r2SCAN+rVV10 gives Tm2GeI2 [R-3m] a shear modulus of 19 GPa and a Young's modulus of 46 GPa. r2SCAN gives the (01-12) surface plane of rhombohedral indium sesquioxide an adsorption energy of NH3 on a metal or metalloid ion of -1.26 eV. HSE06 predicts that CuSbS3 [P21/c] has a calculated least direct gap of 1.61 eV, a calculated band gap with spin-orbit coupling of 1.53 eV, a density of 3.67 g/cm³ and an energy above competing phases of 134 meV/atom. r2SCAN predicts that Ga2Si2O7 [P-1] has a density of 4.22 g/cm³, an energy above competing phases of 32 meV/atom and a cohesive energy of 5.74 eV/atom. r2SCAN+rVV10 gives pyrite-type platinum diphosphide [Pa-3] a net magnetic moment of 0.00 μB per atom. r2SCAN+rVV10 predicts that RbTaI6 [R-3] has a formation energy of -0.82 eV per atom. HSE06 predicts that RbK2ScV2O8 [P-3m1] has a calculated band gap of 4.71 eV. r2SCAN gives the (0 1 0) surface plane of orthorhombic perovskite strontium hafnium oxide [Pnma] an adsorption energy of CO on a metal or metalloid ion of -0.45 eV. HSE06 gives CaZn2Sb2 [P-3m1] a calculated least direct gap of 0.49 eV and a calculated band gap with spin-orbit coupling of 0.24 eV. In experiments on CaZn2Sb2 (P-3m1), the band gap is 0.26 eV (polycrystal, thermal gap from the Seebeck maximum). r2SCAN+rVV10 gives Ca2PdZn [R3m] a shear modulus of 12 GPa and a Young's modulus of 32 GPa. HSE06 predicts that BiZrO4 [P-1] has a calculated least direct gap of 2.10 eV and a calculated band gap with spin-orbit coupling of 2.09 eV. r2SCAN gives ScPd2In4 [P4/mmm] a volume of 20.4 Å³ per atom. PBEsol gives Ni2Ga2Ge [P-3m1] a volume of 13.6 Å³ per atom. r2SCAN gives Ca3Mg7Sn4 [C2/m] a shear modulus of 28 GPa and a Young's modulus of 70 GPa. r2SCAN gives Li3YCu8 [P3m1] a volume of 14.2 Å³ per atom. r2SCAN+rVV10 gives the (1 0 0) surface plane of olivine-type Mg2SiS4 [Pnma] an ionization potential of 6.76 eV. r2SCAN+DMFT at 600 K with a fixed double counting gives V6FeAl [Pm-3] (double counting: fixed, kelvin: 600) a magnetic ions' share of the states at the poorer edge of the gap by DMFT, taken as 0 if there is no gap or a wide band sets it of 0.00 %. the study of a defect (r2SCAN, against HSE06's band edges) gives a molybdenum atom occupying a germanium lattice site (MoGe) in ZnBeGe2N4 [I-4] a defect's formation energy in mid-gap, under the growth that favours it of 1.68 eV and a defect's formation energy in mid-gap on its cheapest site, under the growth that favours it of 1.48 eV. r2SCAN gives TaMnPt2 [P4/mmm] a bulk modulus of 212 GPa. the study of doping limits (r2SCAN, against HSE06's band edges) predicts that CdTi2O5 [Cmcm] has a n-type doping limit below the conduction-band bottom of 0.64 eV and a p-type doping limit above the valence-band top of 2.32 eV. r2SCAN predicts that Mn3Fe [Immm] has a formation energy of 0.05 eV per atom. HSE06 gives SrCu2O2 [I41/amd] a calculated band gap of 3.12 eV. In experiments on SrCu2O2 (I41/amd), the band gap is 3.3 eV. r2SCAN gives the (0 0 1) surface plane of Nb2Pt3 [Immm] a work function of 5.22 eV. r2SCAN gives the (2 2 -1) surface plane of NaScSi2O6 [C2/c] a surface energy of 1.21 J/m².